DFT results

When Ce7ZrO16 (space group No. 123) is calculated with r2SCAN, the density is 7.02 g/cm³, the energy above competing phases is 24 meV/atom and the cohesive energy is 6.99 eV/atom.

We ran r2SCAN on LaNiAl6 (space group P4/mmm) and found that its root-mean-square Fermi velocity is 7.85 10⁵ m/s, its plasma frequency along a is 4.50 eV, its plasma frequency along b is 4.50 eV and its plasma frequency along c is 3.55 eV.

When Li4Ca3P4 (space group No. 71) is calculated with phonons at Γ and the response to a field (r2SCAN), the static permittivity, as AMSET was given it is 18.0 and the polar phonon's effective energy is 35 meV.

We ran Ziman's formula (on r2SCAN's electron-phonon coupling, with PBEsol's spin-orbit correction) on Ti3TaGe2C2 (space group P3m1) and found that its rise of the phonon-limited resistivity with temperature at 300 K in r2SCAN, with any correction for spin-orbit coupling is 0.393 % per K.

We ran r2SCAN+rVV10 on AgCu2SbS4 (space group I-42m) and found that its bulk modulus is 73 GPa.

We ran r2SCAN+rVV10 on germanium(II) selenide (space group No. 63) and found that its density is 4.80 g/cm³, its energy above competing phases is 30 meV/atom, its cohesive energy is 3.59 eV/atom and its states at Fermi level is 0.07 per eV per atom. Experimentally, GeSe (Pnma) has a density of 5.6 g/cm³ and a cohesive energy of 642 kJ/mol, or 3.33 eV per atom (heats of formation).

When the Co3Sn7(100) surface (space group No. 229) (no spin) is calculated with r2SCAN, the surface energy is 0.54 J/m2.

When SrV2O5 (space group No. 59) is calculated with r2SCAN, the density is 4.21 g/cm³, the energy above competing phases is 5 meV/atom and the cohesive energy is 6.07 eV/atom.

We ran r2SCAN on Th6Cd23 (space group No. 225) and found that its share of the positive part of the expansion at 300 K that modes with a negative Grüneisen parameter cancel, by r2SCAN is 0.00 %, its mean linear thermal expansion at 300 K in the full quasi-harmonic approximation by r2SCAN is 20.7 10⁻⁶/K and its estimated high-temperature thermal pressure coefficient by r2SCAN is 3.77 MPa/K.

When cubic boron monoarsenide (space group No. 216) is calculated with r2SCANh, the volume is 13.6 Å³/atom. When it is measured, the volume is 13.63 Å³/atom (diffraction).

We ran AMSET without the carriers' screening of phonons (r2SCAN's bands fitted to HSE06's, with spin-orbit coupling) on Ag2AlBSe4 (space group I-4) and found that its mobility of electrons at 600 K by AMSET is 117 cm²/(V s), its Seebeck coefficient with 10¹⁹ electrons per cm³ at 600 K by AMSET is -177 μV/K, its mobility of electrons at 600 K by AMSET along the second-best axis is 110 cm²/(V s), its rate at which polar phonons scatter electrons in the pure crystal at 600 K is 66.0 per ps, its share of polar phonons in the pure crystal's scattering of electrons at 600 K is 81 % and its conductivity with 10¹⁹ electrons per cm³ at 600 K by AMSET is 146 S/cm.

When Sr2CrNbO6 (space group No. 194) is calculated with r2SCAN+U, the largest atomic moment is 2.31 μB, the magnetisation is 0.00 T and the lead of parallel spins over the best other order is -85 meV per magnetic atom.